Calculated properties

BaSb2O6 (P-31m, trigonal), (0001) plane strained biaxially by -0.8% by GGA-PBEsol => theoretical bandgap 3.1 eV
Ba2TiSnO6 (P4/mmm, tetragonal), uniaxial strain ∥ [001]: +2.4%, transverse dimensions constant by HSEsol => theoretical lowest direct bandgap 3.104 eV
InGaBN3 (I4mm, tetragonal) by r²SCAN => density of states N(E) averaged over approximately EF ± 0.2 eV 0.114 states/eV per atom
FeCoNi (I4mm, tetragonal), 8 GPa by GGA-PBE => magnetic moment per atom 1.6 μ_B/atom [observed: Fe0.333Co0.333Ni0.333 (alloy, Fm-3m) at ambient pressure: saturation moment per atom 1.702 μB (5 K, SQUID magnetometry)]
MgCd2HgS4 (P1, triclinic), ordering with P1 symmetry, 67% of pairs unlike by MACE-MPA-0 (machine-learned potential) => K0 50 GPa
Zn2SnGeN4 (Pc), at 7.5 GPa by HSE06@PBE => theoretical bandgap 2.2 eV
Y2ScGaN4 (R-3m, rhombohedral) by DFT-LDA => mean atomic volume 12 Å³ per atom
SiO2 (P6222, hexagonal), (10-10) plane strained biaxially by -3% by GGA-PBE => mean atomic volume 14 Å³ per atom [observed: unstrained SiO2 (P6222): volume 13.23 Å³/atom (diffraction)]
InP (I4/mcm) by GGA-PBE => density of states N(E) averaged over approximately EF ± 0.2 eV 0.487 states/eV per atom
TaNbP2 (Pmm2) by DFT-LDA => density of states N(E) averaged over approximately EF ± 0.2 eV 0.115 states/eV per atom
InS, two-dimensional (2D) nanosheet, biaxially strained in plane by +1% by HSE06@PBE => E_vac − E_CBM 3.5 eV
SrCaFeBiO6 (F-43m, cubic) by GGA-PBEsol => magnetic moment per atom 0.3 μ_B/atom
Ga4As3Sb (Amm2, orthorhombic) by GGA-PBEsol => wavenumber of the lowest-lying optical phonon at the Brillouin zone centre (negative if imaginary) 47.11 cm⁻¹
Cu2CdSnO4 (P-3m1, trigonal), 5 GPa by r²SCAN (remark: doubtful) => spin polarization near the Fermi level -76.11 %
Ti4SSe6Te (P3m1, trigonal), keeping the Hf4SSe6Te lattice by PBE+D3(BJ) (remark: doubtful) => density of states N(E) averaged over approximately EF ± 0.4 eV 0.369 states/eV per atom
CaMgFeH6 (F-43m) by r²SCAN (remark: doubtful) => directional harmonic mean hole mass ⟨1/mh*⟩⁻¹ 8.250 mₑ
Hf3Si3N8 (P-6, hexagonal) by revPBE => theoretical bandgap 2.3 eV
wurtzite CdTe by PBEsol+D3(BJ) => Voigt–Reuss–Hill shear modulus 9.35 GPa, VRH Young's modulus 26.33 GPa, elastic modulus C11 60.50 GPa, elastic modulus C12 46.67 GPa, elastic modulus C13 35.63 GPa [observed: CdTe (F-43m): shear modulus 14.2 GPa; CdTe (zincblende, F-43m): Young's modulus 37 GPa]
Ti2NbN3 (Pmmn) by TPSS (remark: doubtful: it includes the strain energy of another functional's geometry) => formation enthalpy -1.5 eV atom⁻¹
BiSe3 (P4/mmm, tetragonal), keeping the AuSe3 lattice by PBE+D4 (remark: doubtful) => average vF 11.66 10⁵ m/s
thortveitite-type Sc2Si2O7, (001) plane strained biaxially by +1% by GGA-PBE (remark: doubtful) => directional harmonic mean hole mass ⟨1/mh*⟩⁻¹ 3.111 mₑ
SrPbHf2O6 (Amm2, orthorhombic) by SevenNet-0 (machine-learned potential) => formation enthalpy -3.0 eV atom⁻¹
Ba2Mn2CuO5 (Cmmm, orthorhombic) by r²SCAN => magnetic moment per atom 0.0 μ_B/atom
Li2ZrWO6 (R3, rhombohedral), (0001) plane strained biaxially by -1% by HSE06@PBE => theoretical bandgap 5.1 eV